Simulation summary

Hf3CN2 (C2/m), -1% biaxial strain in the (001) plane | DFT-PBEsol | electronic density of states near the Fermi level (within about 0.4 eV) 0.246 states/eV per atom | total energy per atom referenced to zero strain 4.912 meV atom⁻¹ | average in-plane stress (tensile positive) -6.864 GPa
ordered Ba0.5Ca0.5SnO3 (Fm-3m, #225) | DFT (LDA) | atomic volume 13.3 Å³ per atom
SnSSe (Cc), +1.6% uniaxial strain along [010], other dimensions held | GLLB-SC | electron band mass 0.37 m0
Zn2NiPd (Pmmm, #47), +3.6% shear strain between [100] and [001] | DFT-PBE | mean NN distance 2.548 Å | min. Pd–1NN distance 2.623 Å | distance from palladium to the furthest atom in its first coordination sphere 2.830 Å
RuVO4 (Cmmm), -1% biaxial strain in the (001) plane | DFT-PBEsol | distance from vanadium to the furthest atom in its first coordination sphere 1.889 Å | out-of-plane strain normal to (001) 1.068 %
Mo3TlTe3 (P63/m), +0.75% uniaxial strain along [11-20] | DFT-PBEsol | calculated bandgap 0.00 eV
rock-salt MgSe (Fm-3m) | DFT-r2SCAN | bulk modulus K 67 GPa; vs measured: bulk modulus 62.8 GPa (powder, energy-dispersive X-ray diffraction under pressure)
ZnMnCd2Te4 (Cm, #8), +3% uniaxial strain along [100], other dimensions held | DFT-PBEsol (remark: doubtful) | total energy per atom referenced to zero strain 5.977 meV atom⁻¹
Hf2BiKO6 (Pmm2, #25), +3% uniaxial strain along [010], other dimensions held | DFT-r2SCAN | mean NN distance 2.157 Å | min. Hf–1NN distance 1.994 Å | distance from hafnium to the furthest atom in its first coordination sphere 2.246 Å
Zn2SSe (P63mc) | Stillinger-Weber (force field) (remark: without LO-TO splitting) | top zone-centre optical mode 446 cm⁻¹
ZnN4H8Br2 (C2/m, #12), +1% biaxial strain in the (001) plane | DFT-PBEsol | electron band mass 0.57 m0
ordered Ba0.5Sr0.5TiO3 (Pm, #6), +3% uniaxial strain along [100], other dimensions held | PET-OMAD-S (machine-learned potential) | total energy per atom referenced to zero strain 4.491 meV atom⁻¹ | σ (uniaxial, tension positive) 3.548 GPa
AgNaO (F-43m, #216) | DFT (LDA) | atomic volume 13.9 Å³ per atom; vs measured: AgNaO (I-4m2): volume 17.37 Å³/atom (diffraction)
Ti2SiGe (Pmmm) | revTPSS | electronic density of states near the Fermi level (within about 0.2 eV) 0.574 states/eV per atom
Pb5AgLa (P4/mmm, #123), +1.5% biaxial strain in the (001) plane | DFT-PBE | electronic density of states near the Fermi level (within about 0.2 eV) 0.466 states/eV per atom | average in-plane stress (tensile positive) 0.451 GPa
MgGeN2 (P3m1, #156), +0.5% biaxial strain in the (0001) plane | PBE+D3(BJ) (remark: doubtful: the gap is so narrow that the bands may be crossed or inverted) | calculated bandgap 0.11 eV; vs measured: MgGeN2 (Pna21): band gap 4.28 eV (film, optical transmittance)